DFT results

Crystal & Symmetry & Case & expt. & Theory & Result \\
\hline
Rh2BaP2 & I4/mmm & - & - & DFT (PBEsol) & ρel-ph (T = 300 K, lowest-resistivity direction) 29.98 μΩ·cm; maximum-to-minimum directional resistivity ratio 1.23; resistivity due to phonon scattering at 77 K, calculated with Ziman's formula 4.78 μΩ·cm; temperature coefficient of resistivity (TCR) due to electron-phonon scattering at 300 K 0.37 % per K; Drude scattering time τ at 300 K 8.3 fs; DFT-PBEsol intraband plasma frequency 4.30 eV \\
RbAl3Te5 & Cm & - & - & r2SCAN+rVV10 & static dielectric constant ε0 9.7 \\
Al2AgY & R-3m & - & - & r2SCAN meta-GGA & formation energy from the elements -0.46 eV per atom \\
GeBrF & P2_1/c & - & - & r2SCAN+D4 & formation energy from the elements -1.37 eV per atom \\
delafossite NbCuN2 & - & - & - & r2SCAN, of the electrons alone, at long wavelengths & real part of the refractive index 4.070; birefringence Δn 0.511 \\
Ba6In4Pb & P4/mmm & - & - & r2SCAN meta-GGA & formation energy from the elements -0.54 eV per atom \\
Bi2CdZnO6 & R3 & - & - & HSE06 hybrid DFT & calculated lowest direct bandgap 1.83 eV \\
NbKSe2 & P6_3/mmc & - & volume = 22.34 Å³/atom (diffraction) & r2SCAN meta-GGA & volume 22.9 Å³ per atom \\
ZnPbTe2 & P3m1 & - & - & r2SCAN+rVV10 & formation energy from the elements -0.47 eV per atom \\
Sn2Cs2O3 & R-3m & - & - & HSE06 hybrid DFT & calculated band gap 1.58 eV \\
α-B2O3 & - & - & volume = 9.05 Å³/atom (diffraction) & r2SCAN meta-GGA & volume 9.1 Å³ per atom \\
NiP4 & I41/a & - & - & r2SCAN meta-GGA & density 3.73 g/cm^3; E_hull (compound itself excluded from the hull) 45 meV/atom; E_coh per atom 3.86 eV per atom; Fermi-level density of states 0.01 per eV per atom \\
NiScP & Pnma & - & - & r2SCAN+rVV10 & volume 13.7 Å³ per atom \\
Tl2Sr3Ge & Cmcm & - & - & DFT (PBE) & density 5.96 g/cm^3; E_hull (compound itself excluded from the hull) 37 meV/atom; E_coh per atom 2.56 eV per atom; Fermi-level density of states 0.38 per eV per atom \\
LuAsO4 & I41/a & - & - & HSE06 hybrid DFT & calculated band gap 5.93 eV \\
BeSi2As2 & I4_1/amd & - & - & r2SCAN meta-GGA & formation energy from the elements -0.22 eV per atom \\
Hf2InN3 & R-3m & - & - & r2SCAN+rVV10 & formation energy from the elements -1.49 eV per atom \\
AlMg4PS4 & I-4 & - & - & r2SCAN meta-GGA & density 2.10 g/cm^3; E_hull (compound itself excluded from the hull) 158 meV/atom; E_coh per atom 3.90 eV per atom \\
NaTc3O9 & P-3m1 & - & - & r2SCAN meta-GGA & spin polarization of the current (negative for minority spin) 0.0 %; smallest principal plasma frequency 5.09 eV; largest plasma energy ħω_p along any direction 5.42 eV; product of bulk resistivity and electron mean free path 12.3 10⁻¹⁶ Ω m²; ρ × λ (best axis) 11.8 10⁻¹⁶ Ω m²; product of bulk resistivity and mean free path along the least favourable axis 13.3 10⁻¹⁶ Ω m² \\
BaZnAsF & P4/nmm & - & - & r2SCAN meta-GGA & density 5.75 g/cm^3; E_hull (compound itself excluded from the hull) -25 meV/atom; E_coh per atom 3.93 eV per atom \\
AcSiBr & P-3m1 & - & - & DFT (PBE) & density 5.63 g/cm^3; E_hull (compound itself excluded from the hull) 5 meV/atom; E_coh per atom 4.47 eV per atom; Fermi-level density of states 0.33 per eV per atom \\
Sr6Pb2SnSe9 & Cm & - & - & HSE06 hybrid DFT & calculated band-gap energy (incl. SOC) 2.00 eV \\
Pb3S2I2 & R-3m & - & - & HSE06 hybrid DFT & calculated lowest direct bandgap 1.55 eV; calculated band-gap energy (incl. SOC) 0.94 eV \\
Ti2Si2SbTe & P4mm & - & - & DFT (PBEsol) & ρel-ph (T = 300 K, lowest-resistivity direction) 17.83 μΩ·cm; maximum-to-minimum directional resistivity ratio 3.44; resistivity due to phonon scattering at 77 K, calculated with Ziman's formula 2.46 μΩ·cm; temperature coefficient of resistivity (TCR) due to electron-phonon scattering at 300 K 0.40 % per K; Drude scattering time τ at 300 K 21.1 fs; DFT-PBEsol intraband plasma frequency 3.15 eV \\
Ru3TaH & Pm-3m & - & - & r2SCAN meta-GGA & volume 12.0 Å³ per atom \\
RbS3 & C2 & - & - & r2SCAN+rVV10 & volume 29.7 Å³ per atom \\
NiMn3H & P-4m2 & - & - & r2SCAN, from the Fermi surface & average plasma frequency ωp 3.24 eV \\
Ta2PbSe4 & R3m & - & - & r2SCAN meta-GGA & density 8.79 g/cm^3; E_hull (compound itself excluded from the hull) 21 meV/atom; E_coh per atom 4.96 eV per atom; Fermi-level density of states 0.60 per eV per atom \\
BiCaNa & Pnma & - & - & r2SCAN meta-GGA & volume 30.6 Å³ per atom \\
ZnLaPO & P4/nmm & temperature: 300 & - & Boltzmann equation in PET-MAD (on a structure that the potential relaxed and DFT didn't) & mean free path above which phonons carry half of the heat at 300 K (Boltzmann transport, machine-learned potential) 27.5 nm \\
half-Heusler FeTaSb & - & - & - & PBEsol, at 300 K with vibrations & V(300 K) from PBEsol including phonons 17.11 Å³ per atom \\
Ti2Ta2CN3 & R-3m & - & - & r2SCAN meta-GGA & magnetization M 0.00 μB/atom \\